Simulation summary

With DFT (LDA), we obtain for Pb4GeSn3 [P2] a cell volume per atom of 35.8 Å³/atom. Calculations on cubic Sc3GaSi [No. 221] with rev-vdW-DF2 (remark: doubtful) yield a N(E) within ~0.2 eV of E_F of 0.626 states/eV per atom. Calculations on GaAl3N4 [P-43m] (+2% biaxial strain in the (001) plane) with GW (G0W0 from PBEsol) yield a calculated band gap of 4.45 eV. In experiments on Al0.75Ga0.25N (alloy, wurtzite, P63mc), the band gap is 5.25 eV (film, 300 K, deep-UV photoluminescence). With PBE+D4, we obtain for α-cesium antimony chloride [No. 164] a cell volume per atom of 33.9 Å³/atom. In experiments on Cs3Sb2Cl9 (P321), the volume is 33.68 Å³/atom (diffraction). With DFT-PBE, we obtain for orthorhombic Hf3GeO8 [No. 38] (remark: doubtful) a calculated band gap of 2.27 eV. Calculations on orthorhombic Ti5NiGe3Si3 [No. 44] with DFT-PBEsol yield a formation enthalpy of -0.45 eV per atom. With DFT-PBE, we obtain for CaMgZnN2 [P2/c] a shear sound speed (polycrystalline) of 4.303 km s⁻¹ and an elastic Debye temperature θ_D of 602.7 K. Calculations on InGaAlSb3 [Cc] with DFT (r2SCAN) yield an electron effective mass of 0.05 m0. With PET-OMAD-S (machine-learned potential), we obtain for trigonal WTiAl10 [No. 149] (ε_[0001] = -3%, uniaxial) an E_strain of 9.152 meV per atom and a uniaxial stress (+ tensile, − compressive) of -6.179 GPa. Calculations on tetragonal lead zirconate [No. 99] with DFT-PBE yield a cell volume per atom of 14.9 Å³/atom. In the lab, PbZrO3 (Pbam) shows a volume of 14.27 Å³/atom (100 K, diffraction). With PET-OMat-S (machine-learned potential), we obtain for FeCo2NiB2 [Fmm2] (-2% biaxial strain in the (100) plane) a cell volume per atom of 8.6 Å³/atom. With DFT (r2SCAN), we obtain for orthorhombic Pb5ZrMn4O15 [No. 25] a largest single-site spin moment (m_max) of 2.940 μ_B. Calculations on triclinic KCaCoF6 [No. 1] with PBE+U yield a formation enthalpy of -3.08 eV per atom. With rev-vdW-DF2, we obtain for PtMoSe2Te2 [Pm] a formation enthalpy of -0.19 eV per atom. Calculations on orthorhombic PtGe4 [No. 68] with DFT-PBEsol yield a cell volume per atom of 17.5 Å³/atom. Calculations on CoSe [P63/mmc] with DFT-PBE yield a minimum optical phonon frequency ω_min at the Γ point (imaginary modes negative) of 94.32 cm⁻¹. Calculations on CaBaZr2O6 [Amm2] with DFT-PBE yield a structural energy difference relative to the P4/mmm form of -28.81 meV per atom. Calculations on monoclinic ordered Sc0.75Al0.25N [No. 6] (-1% (010) biaxial strain) with DFT-PBE yield a calculated minimum direct energy gap of 1.603 eV. With DFT-PBE, we obtain for orthorhombic Rb2MnTe2 [No. 72] a cell volume per atom of 40.9 Å³/atom. When it is measured, the volume is 39.08 Å³/atom (diffraction). Calculations on tetragonal LiRh2Si2 [No. 127] with DFT-PBE yield a cell volume per atom of 13.6 Å³/atom. With r2SCAN+D3(BJ), we obtain for trigonal Ga4TeSe2S [No. 156] (P3m1 ordering, 0% unlike pairs) (remark: doubtful: it includes the strain energy of another functional's geometry) a total energy with respect to the P3m1 configuration with 25% unlike-atom pairs of 0.324 meV per atom. Calculations on trigonal Cu2InGaO4 [No. 164] (ε_[0001] = +1%, uniaxial) with DFT-PBEsol yield an E_strain of 1.229 meV per atom and a uniaxial stress (+ tensile, − compressive) of 3.250 GPa. Calculations on cubic iron [No. 225] with PET-OMat-S (machine-learned potential) yield a longitudinal acoustic velocity (polycrystalline average) of 5.188 km s⁻¹, a shear sound speed (polycrystalline) of 3.335 km s⁻¹ and an elastic Debye temperature θ_D of 500.7 K. As measured, Fe (Im-3m) has a longitudinal speed of sound of 5950 m/s (polycrystal, electrolytic) and a transverse speed of sound of 3240 m/s (293 K). As measured, Fe (phase not stated) has a Debye temperature of 453 K (calorimetric, average over temperature range). With GFN1-xTB (tight binding), we obtain for cubic ordered GaP0.5As0.5 [No. 216] a cell volume per atom of 23.2 Å³/atom.